PbSi9 (I-4) by GFN1-xTB (tight binding) -> V/N 23.5 A^3/atom
tetragonal TiSiN (I4_1md), (001) in-plane biaxial strain of +1.6% by PBE -> relative change in the (001) interplanar spacing -1.245 %
Cs3FBr2 (P-6m2) by LDA -> ΔEf -2.39 eV/atom
tetragonal barium aluminum tin oxide (BaAl2SnO6) (P4/mmm) by PBEsol -> V/N 10.8 A^3/atom
1H-CaAlSi (P-6m2) by PW91 -> density of states N(E) averaged over approximately EF ± 0.2 eV 0.352 states/eV per atom, average band velocity magnitude at EF 6.428 10⁵ m/s
HgZn5S6 (Pm), on the lattice of HgZn5Se6 by r2SCAN -> electron effective mass 0.15 mₑ
tetragonal caesium lead bromide (CsPbBr3) (I4/mcm) by PBEsol -> ΔEf -1.42 eV/atom
tetragonal In2BAlN4 (I-4), (001) in-plane biaxial strain of -2% by PBEsol -> electron effective mass 0.22 mₑ
w-boron nitride by PBE0+D4 -> computed bandgap energy 7.30 eV [experiment: BN (phase not stated): band gap = 6.4 eV (300 K, indirect)]
telluronevskite (Bi3TeSe2) by PBE+D3(BJ) -> a-axis length 4.298 Å, cell parameter along the c axis 22.92 Å, density ρ 8.266 g/cc, ⟨dNN⟩ 2.973 Å [experiment: a = 4.264, c = 23.25 Å (telluronevskite)]
LuYAl2O6 (P4/mmm), at 8 GPa by WC -> computed bandgap energy 2.96 eV
trigonal Mo2Se3Te (P3m1), (0001) in-plane biaxial strain of -3% by PBE+D3(BJ) -> computed minimum direct band gap 1.049 eV [experiment: Mo2Se3Te (alloy, P63/mmc): optical gap = 1.42 eV (1 layer, photoluminescence peak)]
orthorhombic potassium yttrium tin oxide (KYSn2O6) (Amm2), at a pressure of 7.5 GPa by HSE06@PBE -> computed minimum direct band gap 4.593 eV
hexagonal BaSrAu10 intermetallic (P6/mmm), under uniaxial strain of -1.6% in the [0001] direction by PBEsol -> density of states N(E) averaged over approximately EF ± 0.4 eV 0.387 states/eV per atom
rutile-type rhodium(IV) oxide by PBEsol -> density of states N(E) averaged over approximately EF ± 0.2 eV 0.593 states/eV per atom
h-barium metatitanate, under uniaxial strain of -2% in the [1-100] direction by PBE (remark: without LO-TO splitting) -> highest optical phonon frequency at Γ 754 cm-1 [experiment: unstrained BaTiO3 (P4mm): highest zone-centre phonon = 515 cm⁻¹ (single crystal, Raman)]